Q: What does r²SCAN give for Cu2SiS3 (space group Cmc21) (+2.25% biaxial strain in the (010) plane, other dimensions held) (remark: without LO-TO splitting)?
A: The ω_max(Γ) is 530 cm⁻¹.

Task: estimate the MACE-MPA-0 (machine-learned potential) result for AlLa₂Y (space group No. 99) (remark: without LO-TO splitting).
Answer: ω_max(Γ) 212 cm⁻¹

Q: What does HISS give for ordered ZrIn₀.₅Al₀.₅ (space group No. 123) ((100) biaxial strain, ε∥ = +1%, ε⊥ = 0) (remark: without LO-TO splitting)?
A: The ω_max(Γ) is 299 cm⁻¹.

Task: estimate the GGA-PBEsol result for MgB₂GeN₄ (space group No. 121) (-1.2% uniaxial deformation along [100]) (remark: without LO-TO splitting).
Answer: ω_max(Γ) 925 cm⁻¹

Task: estimate the PET-OMat-S (machine-learned potential) result for CaYAsS (space group No. 160) (remark: without LO-TO splitting).
Answer: ω_max(Γ) 233 cm⁻¹

Task: estimate the GFN1-xTB (tight binding) result for B8 AlP (at 4 gigapascals) (remark: without LO-TO splitting).
Answer: ω_max(Γ) 288 cm⁻¹

As measured, Ga3P2Sb (alloy, F-43m) has a highest zone-centre phonon of 335 cm⁻¹ (film, Raman scattering).
Q: What does PET-OMAD-S (machine-learned potential) give for Ga₃P₂Sb (space group No. 8) (remark: without LO-TO splitting)?
A: The ω_max(Γ) is 355 cm⁻¹.

Q: What does GGA-PBEsol give for CsBrF₂ (space group No. 166) (ε_biax = -1.5% in the (0001) plane) (remark: without LO-TO splitting)?
A: The ω_max(Γ) is 448 cm⁻¹.

Task: estimate the r²SCAN result for Ba2Te2SeS (space group P1) (-2.4% biaxial strain in the (001) plane) (remark: without LO-TO splitting).
Answer: ω_max(Γ) 264 cm⁻¹

Task: estimate the GGA-PBEsol result for ordered Mg₀.₂₅Zn₀.₂₅Hg₀.₅S (space group No. 8) (remark: without LO-TO splitting).
Answer: ω_max(Γ) 338 cm⁻¹

Task: estimate the HSEsol result for ZrFeRhGa (space group F-43m) (-0.75% biaxial strain in the (001) plane) (remark: without LO-TO splitting).
Answer: ω_max(Γ) 263 cm⁻¹

Q: What does HSE give for Ti₂WNi (space group No. 225) (remark: without LO-TO splitting)?
A: The ω_max(Γ) is 281 cm⁻¹.